| Crystal | Symmetry | Functional | Result | experiment |
|---|---|---|---|---|
| orthorhombic Bi2I4O13 | #19 | r²SCAN | lattice constant a 5.758 Å; lattice constant b 12.375 Å; lattice constant c 16.943 Å | a = 5.683, b = 12.394, c = 16.849 Å (163 K, diffraction, on the paper's own axes) |
| orthorhombic lanthanum nickel carbide (LaNiC2) | #38 | r2SCAN+D4 | longitudinal speed of sound 6.20 km/s; transverse speed of sound 3.56 km/s; Debye temperature 487 K | Debye temperature 450 K (orthorhombic Amm2, ceramic, calorimetric, specific heat) |
| cubic erbium palladium antimonide (ErPdSb) | #216 | MS2 | energy of formation -1.1 eV per atom | - |
| gamma-AgI | - | r2SCAN0 | lattice constant a 6.594 Å | a = 6.473 Å (sphalerite, 298 K) |